Simulation summary

According to DFT-r2SCAN, LaRu₂GeP in I4mm, no. 107 ((001)-plane biaxial strain: -1%) (remark: without LO-TO splitting) has a top optical phonon of 370 cm-1.
At the PET-OMAD-S (machine-learned potential) level, MgHgS₂ in I4₁/amd, no. 141 (remark: without LO-TO splitting) shows a top optical phonon of 276 cm-1.
At the GFN1-xTB (tight binding) level, Al₃BP₃As in Pmm2, no. 25 (remark: without LO-TO splitting) shows a top optical phonon of 548 cm-1.
According to PET-MAD-S 1.6+D3(BJ) (machine-learned potential), In₅NP₂As₂ in R3m, no. 160 (at a pressure of 4 GPa) (remark: without LO-TO splitting) has a top optical phonon of 549 cm-1.
According to DFT-r2SCAN, FeCoB₂ in Imm2, no. 44 (remark: without LO-TO splitting) has a top optical phonon of 906 cm-1.
According to PET-OMat-S (machine-learned potential), TiTa3Zr2N6 in R32 (remark: without LO-TO splitting) has a top optical phonon of 655 cm-1.
At the DFT-PBEsol level, Mo₂Ru₃Ni in P6̄m2, no. 187 (remark: without LO-TO splitting) shows a top optical phonon of 255 cm-1.
At the DFT-r2SCAN level, Y₆C₃Se₂S in C2/m, no. 12 (at a pressure of 4.5 GPa) (remark: without LO-TO splitting) shows a top optical phonon of 481 cm-1.
At the SevenNet-0 (machine-learned potential) level, Ti₂W in I4/mmm, no. 139 ((001)-plane biaxial strain: +3%) (remark: without LO-TO splitting) shows a top optical phonon of 248 cm-1.
At the MACE-MPA-0 (machine-learned potential) level, CdHgZn₂Se₄ in P4̄2m, no. 111 (shear strain of +4.5% between the [110] and [001] directions) (remark: without LO-TO splitting) shows a top optical phonon of 186 cm-1.
According to SevenNet-l3i5 (machine-learned potential), TaNi2Si3 in P-4m2 (remark: without LO-TO splitting) has a top optical phonon of 403 cm-1.
According to DFT-PBEsol, MgCdHg₂S₄ in I4̄2m, no. 121 (remark: without LO-TO splitting) has a top optical phonon of 333 cm-1.
According to DFT-r2SCAN, Cd₄Zn₃S₅Te₂ in R3m, no. 160 ((0001)-plane biaxial strain: +1%) (remark: without LO-TO splitting) has a top optical phonon of 325 cm-1.
At the DFT-HSE06 level, chalcopyrite CdSiP₂ (remark: without LO-TO splitting) shows a top optical phonon of 489 cm-1.
At the MACE-MPA-0 (machine-learned potential) level, Ti₂Ag in I4/mmm, no. 139 (uniaxial [100] strain of +1%) (remark: without LO-TO splitting) shows a top optical phonon of 283 cm-1.
At the DFT-r2SCAN level, InGa₂Al₃As₆ in P3m1, no. 156 ((0001)-plane biaxial strain: +4.5%) (remark: without LO-TO splitting) shows a top optical phonon of 367 cm-1.
According to DFT-r2SCAN, AgCu₂SbTe₄ in I4̄2m, no. 121 ((110)-plane biaxial strain: +1.5%) (remark: without LO-TO splitting) has a top optical phonon of 167 cm-1.
At the SevenNet-l3i5 (machine-learned potential) level, GaBiO₄ in Cmmm, no. 65 (remark: without LO-TO splitting) shows a top optical phonon of 609 cm-1.
At the DFT-HSE06 level, Be2HgZnS4 in Cm (on the lattice of Be2HgZnSe4) (remark: without LO-TO splitting) shows a top optical phonon of 498 cm-1.
According to SevenNet-0 (machine-learned potential), Co₆Zn₃Si₂Ge in Cmmm, no. 65 ((001)-plane biaxial strain: -2%) (remark: without LO-TO splitting) has a top optical phonon of 375 cm-1.
According to rVV10, 1T-TaS2 in P-3m1 (remark: without LO-TO splitting) has a top optical phonon of 360 cm-1. Experiment gives TaS2 (2H, P63/mmc) a highest zone-centre phonon of 404 cm⁻¹ (single crystal, 300 K, Raman spectroscopy).
According to r2SCAN+D4, Mg₂In₃GaO₈ in R3̄m, no. 166 (remark: without LO-TO splitting) has a top optical phonon of 633 cm-1.
According to GFN1-xTB (tight binding), W in Pm-3n (remark: without LO-TO splitting) has a top optical phonon of 375 cm-1.
According to PET-OMAD-S (machine-learned potential), CaPdAg₄ in F4̄3m, no. 216 (remark: without LO-TO splitting) has a top optical phonon of 269 cm-1.